Computed values

Ca2CuZn2P3 (calcium copper zinc phosphide) (#194) by HSEsol → volume 18.4 Å³ per atom [measured: volume 19.04 Å³/atom (diffraction)]
WCoSi (tungsten cobalt silicide) (#62) by r²SCAN+rVV10 → volume 12.3 Å³ per atom
alpha-bismuth triborate by DD-r²SCANH with spin-orbit coupling → minimum direct energy gap less the fundamental gap with the dielectric-dependent hybrid DD-r²SCANH 0.31 eV
Li-Er-Rh compound LiErRh2 (#225), compare: mixture by PBE against the same mixture → energy above the competing phase assemblage with the Perdew-Burke-Ernzerhof functional 43 meV/atom
HgZnTe2 (mercury zinc telluride) (#122) by HSE06 → computed bandgap 0.98 eV
LiAlVO3 (lithium aluminum vanadium oxide) (#12) by r2SCAN → ρ_calc 4.31 g/cm³, E_hull (compound itself excluded from the hull) 40 meV/atom, cohesive energy per atom 5.76 eV per atom
NiPdP4 (nickel palladium phosphide) (#14) by r2SCAN → net spin moment 0.00 μB per atom
MnS (P4/nmm) by r2SCAN → maximum local magnetic moment 3.99 μB, Js 0.00 T, E(lowest non-FM order) − E(FM) -374 meV per magnetic atom [measured: MnS (α, Fm-3m): ordered moment 5 μB (for Mn, 4.2 K)]
KCr5O2N4 (#164) by r2SCAN (remark: the magnetic order is undecided) → net spin moment 0.25 μB per atom
Ti4MoAl3 (I4/mmm) by r2SCAN → shear modulus of elasticity 54 GPa, E 144 GPa
tetragonal hafnium oxide by r2SCAN → ΔEf -3.75 eV per atom [measured: HfO2 (monoclinic, P21/c): formation enthalpy -1144.7 kJ/mol (298 K)]
ScHfW6N2 (scandium hafnium tungsten nitride) (#99) by r2SCAN → shear modulus of elasticity 133 GPa, E 344 GPa
ZrTiN2Cl2 (Pmm2) by PBE → ρ_calc 3.15 g/cm³, cohesive energy per atom 5.81 eV per atom
CsAgTeO3 (P1) by r²SCANh → net spin moment 0.00 μB per atom
KMn2Sb2 (potassium manganese antimonide) (#139) by r2SCAN → maximum local magnetic moment 4.08 μB, Js 0.00 T, unsigned degree of spin polarisation at EF 0.0 %, E(lowest non-FM order) − E(FM) -143.1 meV per magnetic atom
BaCo2O3 (Imm2) by r²SCAN+U → ρ_calc 6.30 g/cm³, E_hull (compound itself excluded from the hull) 1 meV/atom
Rb-Ag-Au compound Rb2AgAu (#225) by r2SCAN → ΔEf -0.07 eV per atom
MgS2O6 (#148) by HSE06 → computed bandgap 6.68 eV
Ruddlesden–Popper Sr4Cr3O10 by r²SCAN+U → net spin moment 0.00 μB per atom
SnCl2 (Cm) by a learned potential, which relaxed it where DFT didn't → MLIP equilibrium volume V0 25.77 Å³ per atom, MLIP formation energy of the MLIP-relaxed structure -1.150 eV per atom, energy above the convex hull after relaxation with a machine-learned potential alone 16 meV/atom
MgSiAs2 (magnesium silicon arsenide) (#4), start: r²SCAN by GW (G0W0@r²SCAN) → computed bandgap 2.09 eV [measured: MgSiAs2 (I-42d): band gap 1.83 eV]
Na-Hg-Cd-Zn compound Na4HgCd2Zn (#115) by r2SCAN → volume 22.7 Å³ per atom
Ba3TiS5 (barium titanium sulfide) (#193) by r²SCAN+rVV10 → ΔEf -2.07 eV per atom
Li-Sr-Sn compound Li2SrSn (#225) by the RPA on formation and cohesion (on PBEsol's orbitals) → RPA cohesive energy 2.41 eV per atom
PaSnSb (protactinium tin antimonide) (#129) by r²SCAN+rVV10 → bulk elastic modulus 91 GPa
KSrCl3 (potassium strontium chloride) (#62) by HSE06 → computed bandgap 6.69 eV
Zr3Fe3Ga2Si (zirconium iron gallium silicide) (#189), spin polarization neglected by PBE → ΔEf -0.49 eV per atom
K2CoPdF6 (potassium cobalt palladium fluoride) (#2) by r²SCAN+U → volume 14.4 Å³ per atom
CsPbO(CO3) (P1) by r2SCAN → computed lowest direct bandgap 2.51 eV
Cs2TlBiF6 (cesium thallium bismuth fluoride) (#225) by an optimally tuned hybrid with spin-orbit coupling → computed bandgap 4.08 eV
YSnGe (yttrium tin germanide) (#63) by r2SCAN → ρ_calc 6.50 g/cm³, E_hull (compound itself excluded from the hull) -12 meV/atom, cohesive energy per atom 4.43 eV per atom, DOS(EF) 0.40 per eV per atom
NaBC (#187) by r²SCAN+rVV10 → net spin moment 0.00 μB per atom